Simulation summary

When Zn4Cd3Se7 (R3m, #160) is calculated with HSEsol+SOC, the computed band gap is 1.52 eV. We ran HISS on SnHgCu2S2Se2 (Fmm2, #42) and found that its computed band gap is 1.11 eV. When Al3P2Sb (P3m1, #156) (-1.6% uniaxial strain along [11-20]) is calculated with HSE06, the computed band gap is 0.64 eV. We ran LDA on GaRh7 (Fm-3m, #225) and found that its computed band gap is 0.00 eV. We ran HISS on Sn2Cu2NiAg3 (Amm2, #38) and found that its computed band gap is 0.00 eV. We ran AM05+SOC on alpha-SnS (Pnma) (-2.25% uniaxial strain along [010]) and found that its computed band gap is 0.79 eV. Measurements on unstrained SnS (orthorhombic (GeS-type, Pnma)) find a band gap of 1.16 eV (single crystal, 20 K, x-polarised optical absorption). When Zr2Se (P-3m1, #164) (on the lattice of Zr2S) is calculated with r²SCAN, the computed band gap is 0.00 eV. We ran optB88-vdW on HfNb3Ta2C6 (P3m1, #156) (on the lattice of Ta2Nb3VC6) and found that its computed band gap is 0.00 eV. We ran HSE12 on GeSi2 (P-3m1, #164) (-3% biaxial strain in the (0001) plane) and found that its computed band gap is 1.01 eV. We ran PBEsol on Zr3N2 (R-3c, #167) and found that its computed band gap is 0.00 eV. We ran LDA+SOC on Ta2NbWCu2 (Cmmm) and found that its computed band gap is 0.00 eV. When Ag3As11 (Cm) (-2% biaxial strain in the (001) plane) is calculated with DSH, the computed band gap is 0.85 eV.